DFT results

| Formula | Symmetry | System | experimental value | Functional | Remark | Result |
|---|---|---|---|---|---|---|
| N4Ti3W | P-3m1 | neutral vacancy on the N sublattice (VN) (next to 6 Ti), 32 atoms per supercell | - | DFT (LDA) | - | average outward displacement of the defect's nearest neighbors 0.041 angstrom; maximum host-atom displacement 0.046 angstrom |
| ordered In0.5Al0.5Sb | P3m1 | (11-20) surface plane, film thickness 8.9 Å | - | DFT (r2SCAN) | - | ionization potential (IP) 5.13 eV |
| orthorhombic GeS | Pnma | two-dimensional (2D) nanosheet, 3 layers thick | GeS (Pnma): electron affinity 4.11 eV (photoemission ionisation energy minus band gap) | LDA+SOC | - | CBM depth below vacuum 3.83 eV |
| CdCl6Ge | R3 | - | - | PBE+D3(BJ) | - | electron band mass 1.02 m0 |
| ordered Ba0.5Sr0.5Sb2O6 | P2/m | neutral vacancy on the Sb sublattice (VSb) (site 2 of 2), 36 atoms per supercell | - | DFT (PBE) | - | total spin moment m_s of the cell 5 μ_B; highest spin moment of any atom 0.661 μ_B |
| hcp Zn | P6_3/mmc | - | a = 2.665, c = 4.947 Å (hcp, 298 K) | DFT (PBE) | doubtful: the k-mesh, or the interpolation on it, may be too coarse | unit-cell edge length a 2.656 angstrom; c 4.904 angstrom |
| CdSe | - | film with its surfaces parallel to the (110) planes, with a thickness of about 8 Å | - | DFT (PBE) | - | CBM depth below vacuum 4.92 eV |
| Ge2LiN3 | Cmc2_1 | (110) surface plane, film thickness 4.8 Å | - | DFT (r2SCAN) | - | CBM depth below vacuum 2.98 eV |
| ordered Si0.5Sn0.5 | F-43m | - | - | PBE+rVV10L | - | calculated maximum gap around the Fermi energy 0.516 eV; calculated ε(lowest unoccupied) − ε(highest occupied) 0.516 eV |
| ZrTe2 | P-3m1 | sheet, 1 layer | - | PBE+D3(BJ) | - | cleavage energy E_cl 0.56 J m-2 |
| CGeSn2 | Pmn2_1 | - | - | DFT (LDA) | - | density of states within about 0.2 eV of the Fermi energy 0.092 states/eV per atom |
| Al2As3Ga4Sb3 | Cm | (010) surface plane, film thickness 12.5 Å | - | DFT (PBE) | - | CBM depth below vacuum 3.93 eV |
| Co5Pd2 | R-3m | - | - | DFT (PBE) | - | unit-cell edge length a 2.614 angstrom; c 43.95 angstrom |
| ordered Sn0.25Ge0.75O2 | C2 | - | - | r2SCAN+D3(BJ) | doubtful: it includes the strain energy of another functional's geometry | E_form -1.69 eV atom⁻¹ |
| ordered Zr0.5Ti0.5N | P4/mmm | Ti-site Hf (HfTi), 1 in every 8 substituted | - | DFT (PBEsol) | - | density of states within about 0.4 eV of the Fermi energy 0.380 states/eV per atom |
| ordered MgS0.75Te0.25 | P3m1 | (11-20) surface plane, film thickness 4.2 Å | - | DFT (PBEsol) | - | CBM depth below vacuum 3.24 eV |